Within DFT (r2SCAN), ordered Zr<sub>0.5</sub>Ti<sub>0.5</sub>N in I4<sub>1</sub>/amd, tetragonal is found to have a mean atomic volume of 10.9 Å³/atom. Ti<sub>2</sub>TaC<sub>3</sub> in P6<sub>3</sub>/mmc, hexagonal was studied in DFT (r2SCAN), where its total magnetic moment per atom equals 0.00 Bohr magnetons per atom. Experimentally, Li2O2 (P63/mmc) has a highest zone-centre phonon of 788 cm⁻¹ (powder, Raman). Li2O2 in P-1 was studied in DFT (r2SCAN) (remark: without LO-TO splitting), where its maximum zone-center phonon frequency (no LO-TO splitting) equals 875 cm-1. LiLuO2 in I41/amd was studied in hybrid DFT (HSE06), where its ε<sub>inf</sub> equals 3.44, its frequency of the lowest-lying optic mode at the zone centre equals 104 cm-1 and its wavenumber of the highest vibrational mode at the Brillouin zone center with TO–LO splitting equals 696 cm-1.